Calculated properties

We ran r2SCAN+U on tetragonal Ba₂MnVO₆ [#139] and found that its maximum on-site magnetic moment is 3.31 Bohr magnetons, its net magnetization is 0.00 T and its magnetic energy difference ΔE = E_other − EFM (lowest-energy other order) is -13 meV per magnetic atom. When rhombohedral Gd₂Lu₃P₄ [#166] is calculated with r2SCAN+rVV10, the maximum on-site magnetic moment is 7.14 Bohr magnetons, the net magnetization is 0.00 T, the spin polarization ratio at the Fermi energy (absolute value) is 0.0 % and the magnetic energy difference ΔE = E_other − EFM (lowest-energy other order) is -35.7 meV per magnetic atom. When tetragonal Cs₃Ag₂CrTe₃ [#129] is calculated with r²SCAN, the maximum on-site magnetic moment is 4.12 Bohr magnetons, the net magnetization is 0.00 T and the magnetic energy difference ΔE = E_other − EFM (lowest-energy other order) is -206 meV per magnetic atom. When cubic HfVFe₂ [#225] is calculated with GGA-PBEsol, the maximum on-site magnetic moment is 0.70 Bohr magnetons, the net magnetization is 0.20 T, the spin polarization ratio at the Fermi energy (absolute value) is 61 % and the magnetic energy difference ΔE = E_other − EFM (lowest-energy other order) is 6 meV per magnetic atom. We ran r²SCAN on triclinic K₇Gd₄Cu₄Mo₈O₄₀ [#1] (remark: the magnetic order is undecided) and found that its maximum on-site magnetic moment is 6.88 Bohr magnetons, its net magnetization is 0.01 T, its spin polarization ratio at the Fermi energy (absolute value) is 99 % and its magnetic energy difference ΔE = E_other − EFM (lowest-energy other order) is -3 meV per magnetic atom. We ran r2SCAN+rVV10 on monoclinic NaFeSe₂ [#15] and found that its maximum on-site magnetic moment is 3.35 Bohr magnetons and its net magnetization is 0.00 T. We ran r²SCAN on VO [P-62m] and found that its maximum on-site magnetic moment is 1.71 Bohr magnetons and its net magnetization is 0.00 T. We ran r2SCAN+U on MnInGaO4 [R3m] and found that its maximum on-site magnetic moment is 4.02 Bohr magnetons, its net magnetization is 0.00 T and its magnetic energy difference ΔE = E_other − EFM (lowest-energy other order) is -93 meV per magnetic atom. When monoclinic KFe₄S₅ [#12] is calculated with r²SCAN, the maximum on-site magnetic moment is 3.11 Bohr magnetons, the net magnetization is 0.00 T and the magnetic energy difference ΔE = E_other − EFM (lowest-energy other order) is -370 meV per magnetic atom. When orthorhombic Li₄CoO₄ [#63] is calculated with r2SCAN+U, the maximum on-site magnetic moment is 3.03 Bohr magnetons, the net magnetization is 0.00 T and the magnetic energy difference ΔE = E_other − EFM (lowest-energy other order) is -35 meV per magnetic atom. When tetragonal SrCrAs [#129] is calculated with r²SCAN, the maximum on-site magnetic moment is 3.73 Bohr magnetons, the net magnetization is 0.00 T, the spin polarization ratio at the Fermi energy (absolute value) is 0.0 % and the magnetic energy difference ΔE = E_other − EFM (lowest-energy other order) is -428 meV per magnetic atom. We ran GGA-PBE on VOBr [I4/m] and found that its maximum on-site magnetic moment is 1.50 Bohr magnetons, its net magnetization is 0.44 T, its spin polarization ratio at the Fermi energy (absolute value) is 100 % and its magnetic energy difference ΔE = E_other − EFM (lowest-energy other order) is 9 meV per magnetic atom. When rhombohedral Fe₄O₃Br₆ [#160] is calculated with GGA-PBE, the maximum on-site magnetic moment is 3.06 Bohr magnetons and the net magnetization is 0.23 T. We ran r²SCAN on tetragonal cuprous ferrite [#119] and found that its maximum on-site magnetic moment is 3.53 Bohr magnetons, its net magnetization is 0.00 T and its magnetic energy difference ΔE = E_other − EFM (lowest-energy other order) is -330.1 meV per magnetic atom. When CuFeO2 (delafosite, R-3m) is measured, the ordered moment is 4.4 μB (for Fe). When CuFeO2 (delafossite, rhombohedral, R-3m) is measured, the saturation moment per atom is 1.25 μB (powder, in a saturating field, 8 K, pulsed-field magnetization). When rhombohedral NaLa₆OsI₁₂ [#148] is calculated with r2SCAN+rVV10, the maximum on-site magnetic moment is 0.16 Bohr magnetons and the net magnetization is 0.00 T. We ran r²SCAN on hexagonal Ba₃CuMn₂O₉ [#194] and found that its maximum on-site magnetic moment is 2.14 Bohr magnetons, its net magnetization is 0.00 T, its spin polarization ratio at the Fermi energy (absolute value) is 0.0 % and its magnetic energy difference ΔE = E_other − EFM (lowest-energy other order) is -5 meV per magnetic atom. When tetragonal YCr₄Al₈ [#139] is calculated with GGA-PBE, the maximum on-site magnetic moment is 2.02 Bohr magnetons, the net magnetization is 0.00 T, the spin polarization ratio at the Fermi energy (absolute value) is 0.0 % and the magnetic energy difference ΔE = E_other − EFM (lowest-energy other order) is -76 meV per magnetic atom. We ran r²SCAN on tetragonal GdCoP [#109] and found that its maximum on-site magnetic moment is 7.08 Bohr magnetons, its net magnetization is 1.41 T, its spin polarization ratio at the Fermi energy (absolute value) is 49 % and its magnetic energy difference ΔE = E_other − EFM (lowest-energy other order) is -27 meV per magnetic atom. When cubic Ba₂NiOsO₆ [#225] is calculated with r²SCAN, the maximum on-site magnetic moment is 1.71 Bohr magnetons, the net magnetization is 0.36 T and the spin polarization ratio at the Fermi energy (absolute value) is 100 %. Experiment gives Ba2NiOsO6 (Fm-3m) an ordered moment of 2.13 μB (for Ni, 5 K, neutron powder diffraction in 45 kOe). Experiment gives Ba2NiOsO6 (P-3m1) a saturation moment per atom of 0.071 μB (powder, 5 K, SQUID isothermal magnetization). When orthorhombic NaMnVO₄ [#43] is calculated with r2SCAN+U, the maximum on-site magnetic moment is 4.16 Bohr magnetons, the net magnetization is 0.00 T and the magnetic energy difference ΔE = E_other − EFM (lowest-energy other order) is -18.6 meV per magnetic atom. We ran r2SCAN+U on tetragonal Ba₂CrWO₆ [#139] and found that its maximum on-site magnetic moment is 3.03 Bohr magnetons, its net magnetization is 0.00 T and its magnetic energy difference ΔE = E_other − EFM (lowest-energy other order) is -22 meV per magnetic atom. We ran r2SCAN+U on double perovskite Ca₂NiOsO₆ and found that its maximum on-site magnetic moment is 1.65 Bohr magnetons, its net magnetization is 0.00 T and its spin polarization ratio at the Fermi energy (absolute value) is 100 %. In the lab, Ca2NiOsO6 (P21/c) shows a saturation moment per atom of 0.048 μB (powder, 5 K, SQUID hysteresis loop to 5 T). When tetragonal TiTaVO₆ [#102] is calculated with GGA-PBE, the maximum on-site magnetic moment is 1.34 Bohr magnetons, the net magnetization is 0.24 T, the spin polarization ratio at the Fermi energy (absolute value) is 100 % and the magnetic energy difference ΔE = E_other − EFM (lowest-energy other order) is 19 meV per magnetic atom. We ran r²SCAN on orthorhombic EuIrCu [#74] and found that its maximum on-site magnetic moment is 6.77 Bohr magnetons, its net magnetization is 1.49 T, its spin polarization ratio at the Fermi energy (absolute value) is 30 % and its magnetic energy difference ΔE = E_other − EFM (lowest-energy other order) is 45 meV per magnetic atom. We ran r²SCAN on monoclinic NaCo₃CrS₅ [#8] and found that its maximum on-site magnetic moment is 2.75 Bohr magnetons, its net magnetization is 0.00 T and its magnetic energy difference ΔE = E_other − EFM (lowest-energy other order) is -120 meV per magnetic atom. When Na2Fe5O8 [C2] is calculated with r²SCAN, the maximum on-site magnetic moment is 3.44 Bohr magnetons, the net magnetization is 0.23 T and the magnetic energy difference ΔE = E_other − EFM (lowest-energy other order) is -382 meV per magnetic atom. When Cr7O12 [R3c] is calculated with r2SCAN+U, the maximum on-site magnetic moment is 2.27 Bohr magnetons, the net magnetization is 1.11 T, the spin polarization ratio at the Fermi energy (absolute value) is 100 % and the magnetic energy difference ΔE = E_other − EFM (lowest-energy other order) is 34.2 meV per magnetic atom. We ran r²SCAN on VIBr [Pca21] and found that its maximum on-site magnetic moment is 2.61 Bohr magnetons, its net magnetization is 0.41 T and its magnetic energy difference ΔE = E_other − EFM (lowest-energy other order) is 4 meV per magnetic atom. We ran r2SCAN+rVV10 on triclinic Ag₃Ti₃I₁₄ [#1] (remark: the magnetic order is undecided) and found that its maximum on-site magnetic moment is 0.89 Bohr magnetons, its net magnetization is 0.02 T and its magnetic energy difference ΔE = E_other − EFM (lowest-energy other order) is 0.0 meV per magnetic atom. When tetragonal UScCoIr₅ [#123] is calculated with GGA-PBE, the maximum on-site magnetic moment is 1.22 Bohr magnetons, the net magnetization is 0.00 T, the spin polarization ratio at the Fermi energy (absolute value) is 0.0 % and the magnetic energy difference ΔE = E_other − EFM (lowest-energy other order) is -7 meV per magnetic atom. When PaPt3 [Pm-3m] is calculated with GGA-PBE, the maximum on-site magnetic moment is 0.52 Bohr magnetons, the net magnetization is 0.12 T, the spin polarization ratio at the Fermi energy (absolute value) is 55 % and the magnetic energy difference ΔE = E_other − EFM (lowest-energy other order) is 11 meV per magnetic atom. When Ba2CrO4 [C2/m] is calculated with r2SCAN+U (remark: the magnetic order is undecided), the maximum on-site magnetic moment is 1.50 Bohr magnetons, the net magnetization is 0.00 T and the magnetic energy difference ΔE = E_other − EFM (lowest-energy other order) is 0.0 meV per magnetic atom.